Calculated properties

Q: What does DFT (r2SCAN) give for the point defect Au_Ru (site 8 of 9) in Ru9Ir7 [P3m1] (11.1% Au doping)?
A: The a-axis length is 2.722 Å, the unit cell dimension c is 35.08 Å, the average bond length at the dopant site (12 nearest neighbors) is 2.828 Å and the ΔV_atom/V_atom is 1.861 %.

Task: estimate the r²SCAN+rVV10 result for W2O3I4 [C2/m].
Answer: a-axis length 15.01 Å, b-axis lattice constant 7.492 Å, unit cell dimension c 9.343 Å, density 6.639 g cm⁻³, mean nearest-neighbour distance 2.261 Å and lattice parameter β (conventional cell) 118.4 °
Experimentally, it has b = 7.488 Å (single crystal, 100 K, single-crystal X-ray diffraction, on the paper's own axes).

Task: estimate the DFT (PBEsol) result for Ru4Au5 [I4/mmm].
Answer: a-axis length 8.471 Å, unit cell dimension c 3.869 Å, density 16.62 g cm⁻³, mean nearest-neighbour distance 2.635 Å and mean separation ⟨d⟩ between gold and its 12 closest neighbors 2.833 Å

Task: estimate the DFT (r2SCAN) result for Ta11MoIr12 [Cm].
Answer: a-axis length 9.657 Å, b-axis lattice constant 5.698 Å and unit cell dimension c 13.75 Å

Task: estimate the DFT (r2SCAN) result for the point defect Zr_Hf (site 2 of 3) in Hf3Ti4C2N5 [R3m] (16.7% Zr doping).
Answer: a-axis length 3.121 Å, unit cell dimension c 53.21 Å, average bond length at the dopant site (6 nearest neighbors) 2.251 Å and ΔV_atom/V_atom 0.230 %

Task: estimate the DFT (PBEsol) result for the point defect Eu_Y in BaYF5 [C2/c] (1 out of 4).
Answer: a-axis length 4.402 Å, b-axis lattice constant 16.13 Å, unit cell dimension c 5.855 Å, average bond length at the dopant site (8 nearest neighbors) 2.315 Å and ΔV_atom/V_atom 0.966 %

Q: What does DFT (r2SCAN) give for the point defect Ta_Nb in Hf3NbN4 [R-3m] (1 out of 4)?
A: The a-axis length is 3.183 Å, the unit cell dimension c is 31.13 Å, the average bond length at the dopant site (6 nearest neighbors) is 2.192 Å and the ΔV_atom/V_atom is -0.096 %.

Task: estimate the DFT (r2SCAN) result for the point defect Zr_La (site 1 of 2) in La6PtSe5 [C2/m] (1 out of 18).
Answer: a-axis length 7.475 Å, b-axis lattice constant 12.87 Å, unit cell dimension c 7.467 Å, average bond length at the dopant site (6 nearest neighbors) 2.894 Å and ΔV_atom/V_atom -1.577 %

Task: estimate the DFT (r2SCAN) result for the point defect Co_Ru in La4RuZn2 [C2/m] (1 out of 4).
Answer: a-axis length 11.65 Å, b-axis lattice constant 5.275 Å, unit cell dimension c 7.886 Å, average bond length at the dopant site (8 nearest neighbors) 2.874 Å and ΔV_atom/V_atom -0.590 %

Task: estimate the DFT (r2SCAN) result for Co substituting for Ni in Ag3Cu2NiSn2 [P-4m2] (1 in 4).
Answer: a-axis length 3.936 Å, unit cell dimension c 8.339 Å, average bond length at the dopant site (12 nearest neighbors) 2.780 Å and ΔV_atom/V_atom -0.102 %

Task: estimate the DFT (r2SCAN) result for Na2PtS2 [Cmc21].
Answer: a-axis length 3.560 Å, b-axis lattice constant 10.36 Å and unit cell dimension c 10.85 Å

Task: estimate the DFT (r2SCAN) result for Zr4Co [Ibam].
Answer: a-axis length 5.969 Å, b-axis lattice constant 13.01 Å, unit cell dimension c 5.314 Å, density 6.822 g cm⁻³, mean nearest-neighbour distance 2.684 Å and shortest nearest-neighbor distance 2.575 Å

Q: What does DFT (r2SCAN) give for the point defect Hf_Mn in MnGaGe [P4/nmm] (1 out of 8)?
A: The a-axis length is 4.021 Å, the unit cell dimension c is 6.014 Å, the average bond length at the dopant site (12 nearest neighbors) is 2.800 Å and the ΔV_atom/V_atom is 1.658 %.

Task: estimate the DFT (PBEsol) result for Ir substituting for Ni in hcp Ni [P63/mmc] (6.25% Ir).
Answer: a-axis length 2.471 Å, unit cell dimension c 4.044 Å, average bond length at the dopant site (12 nearest neighbors) 2.494 Å and ΔV_atom/V_atom 2.696 %

Task: estimate the DFT (r2SCAN) result for the point defect Pd_Ru (next to 3 Ga, 5 Nb and 6 Ru) in Nb3Ru4Ga [R-3m] (6.25% Pd doping).
Answer: a-axis length 4.385 Å, unit cell dimension c 21.98 Å, average bond length at the dopant site (14 nearest neighbors) 2.906 Å and ΔV_atom/V_atom 0.611 %

Q: What does DFT (r2SCAN) give for Nb2Ru6B [Fm-3m]?
A: The a-axis length is 7.900 Å.

Q: What does DFT (r2SCAN) give for Mg2Au3Bi [P4/mmm]?
A: The a-axis length is 3.332 Å and the unit cell dimension c is 10.68 Å.

Q: What does r²SCAN+D3(BJ) give for MoSTe [P63mc]?
A: The a-axis length is 3.347 Å and the unit cell dimension c is 13.09 Å.

Task: estimate the DFT (r2SCAN) result for Pb2CGe [R3m].
Answer: a-axis length 4.092 Å and unit cell dimension c 20.85 Å

Q: What does DFT (PBEsol) give for Er substituting for Cd in CdO [Fm-3m] (1 in 16)?
A: The a-axis length is 4.708 Å, the average bond length at the dopant site (6 nearest neighbors) is 2.303 Å and the ΔV_atom/V_atom is 1.115 %.

Q: What does DFT (PBEsol) give for the point defect Zn_Co (next to 11 Co and 1 Ga) in Co8Ga [I4/mmm] (12.5% Zn doping)?
A: The a-axis length is 7.509 Å, the unit cell dimension c is 3.483 Å, the average bond length at the dopant site (12 nearest neighbors) is 2.508 Å and the ΔV_atom/V_atom is 2.360 %.

Task: estimate the DFT (r2SCAN) result for the point defect Br_S (site 3 of 3) in Zn2SSe [Pm] (1 out of 6).
Answer: a-axis length 6.847 Å, b-axis lattice constant 3.971 Å, unit cell dimension c 9.686 Å, average bond length at the dopant site (4 nearest neighbors) 2.670 Å and ΔV_atom/V_atom 4.017 %

Q: What does DFT (r2SCAN) give for GaAl6N3P4 [R3m]?
A: The a-axis length is 3.545 Å and the unit cell dimension c is 61.80 Å.

Q: What does hybrid DFT (HSE06) give for KFeCl4 [P21/c]?
A: The a-axis length is 7.373 Å, the b-axis lattice constant is 10.28 Å, the unit cell dimension c is 12.41 Å, the density is 2.080 g cm⁻³, the mean nearest-neighbour distance is 2.389 Å and the lattice parameter β (conventional cell) is 126.5 °.